Calculated properties

Formula & Space group & observed & Theory & Remark & Result \\
\hline
CrO$_6$SeSr & C2 & - & r²SCAN & - & shear modulus 49.5 GPa; Young's modulus 130 GPa; Poisson ratio 0.31; density 4.58 g/cm³; hydrostatic bulk modulus 106 GPa; universal anisotropy index 1.9 \\
C7H3BaNO4 & C2/c & - & r2SCAN+rVV10 & - & field gradient Vzz (Ba) -9.75 ×10²¹ V/m²; field gradient's asymmetry (Ba) 0.54; quadrupole coupling size (Ba) 55.6 MHz; highest NQR line (Ba) 29.2 MHz; field gradient Vzz (N) -9.28 ×10²¹ V/m²; field gradient's asymmetry (N) 0.31 \\
Cr$_4$PdRh & F$\bar{4}$3m & - & r²SCAN & metallic, and in good metals electrons carry most of the heat & bulk over shear modulus 1.80; longitudinal sound speed 4.93 km/s; transverse sound speed 2.79 km/s; mean sound speed 3.10 km/s; Debye temperature 386 K; minimum lattice thermal conductivity 1.0 W/(m K) \\
C$_5$H$_5$AlBr$_3$N & P2$_1$/c & volume = 16.41 Å³/atom (123 K, diffraction) & r2SCAN+rVV10 & - & volume 15.9 Å³/atom \\